DFT results

## monoclinic RhNi₂Cu₂Al₅ (#8), +3% shear strain between [001] and [010]
PET-OMat-S (machine-learned potential) results
strain energy: 2.271 meV/atom
shear stress τ: 1.747 GPa

## hexagonal BaAgAs (#194)
MACE-MPA-0 (machine-learned potential) results
bulk modulus K: 42 GPa

## tetragonal WPt₃ (#139)
PBE results
lowest q = 0 optical phonon frequency ν_opt (minus sign if imaginary): 98.68 cm-1

## cubic RuGe (#221), on the lattice of RuSi
RPBE results
bulk modulus K: 335 GPa

## B2 AuZn (#221)
vdW-DF results
V/N: 17.3 Å3/atom
experiment: volume 15.58 Å³/atom (diffraction)

## tetragonal Zr₃GeO₈ (#121), +1% uniaxial strain along [100]
rigid-ion Morse (force field) results
V/N: 11.2 Å3/atom
experiment: unstrained Zr3GeO8 (I-42m): volume 10.91 Å³/atom (diffraction)

## tetragonal Ba₂TiCrO₆ (#123)
PBE results
density of states N(E) averaged over approximately EF ± 0.2 eV: 0.326 states/eV per atom
DOS spin polarization near EF: 99.99 %
maximum spin magnetic moment on a single atom: 1.904 μB

## orthorhombic Ga₂Al₂P₃As (#38), -1.2% uniaxial strain along [010]
PBE results
strain energy: 1.254 meV/atom
tension-positive uniaxial stress: -1.507 GPa

## tetragonal HfZr₃S₈ (#121), at 1.5 GPa
GFN1-xTB (tight binding) results
remark: doubtful
electron effective mass: 1.81 m_e

## Ruddlesden-Popper Ba2SnO4 (I4/mmm), -1.5% biaxial strain in the (001) plane
PBEsol results
calculated minimum vertical band gap: 3.083 eV

## monoclinic LiNbO₃ (#12)
HSE06@PBE results
calculated band gap Eg: 5.60 eV
experiment: LiNbO3 (ferroelectric, R3c): optical gap 3.78 eV (direct, optical absorption)

## Zn2HfSnN4 (Pc), at 4 GPa
PBE results
longest center-to-vertex distance in the Sn coordination polyhedron: 2.078 Å
volumetric change: -2.725 %

## BiI₃, freestanding sheet
PBE+D3(BJ) results
conduction band minimum below the vacuum level: 3.80 eV

## AgAlPt3O8 (R3m), -1% biaxial strain in the (0001) plane
PBEsol results
cell length a: 6.045 Å
lattice constant c: 14.31 Å
crystal density: 9.330 g/cm³
average distance from each atom to its closest neighbor: 1.993 Å
shortest Al nearest-neighbour distance: 1.939 Å
longest center-to-vertex distance in the Al coordination polyhedron: 2.159 Å

## tetragonal BaYCuCoO₅ (#99), +3% uniaxial strain along [100]
PBEsol results
remark: doubtful
net spin moment: 0.03 Bohr magnetons per atom

## cubic Cd₄Al₆O₁₂S (#217)
PBE+D4 results
calculated minimum vertical band gap: 2.767 eV